We ran PET-OMat-S (machine-learned potential) on hexagonal TaHfC2 (P-6m2, hexagonal) and found that its isotropic shear modulus μ (Hill approximation) is 76.17 GPa, its VRH Young's modulus is 204.7 GPa, its single-crystal elastic constant C11 is 279.9 GPa, its single-crystal elastic constant C12 is 232.6 GPa, its single-crystal elastic constant C13 is 102.2 GPa and its single-crystal elastic constant C33 is 546.4 GPa. In experiments on TaHfC2 (alloy, Fm-3m), the Young's modulus is 559.3 GPa.

When monoclinic Sb2GaP2As (Cm, monoclinic) (on the lattice of In2GaP2As) is calculated with AM05, the D(E) averaged from about 0.4 eV below to about 0.4 eV above EF is 0.361 states/eV per atom.

When hexagonal ZrN (P63/mmc, hexagonal) (-1% uniaxial strain along [1-100]) is calculated with r2SCAN meta-GGA (remark: doubtful), the ⟨vF⟩ is 4.665 10⁵ m/s.

We ran DFT (PBE) on monoclinic Si (C2/m, monoclinic) and found that its average volume per atom is 21.3 Å³ per atom. Experiment gives Si (Fd-3m) a volume of 20.02 Å³/atom (diffraction).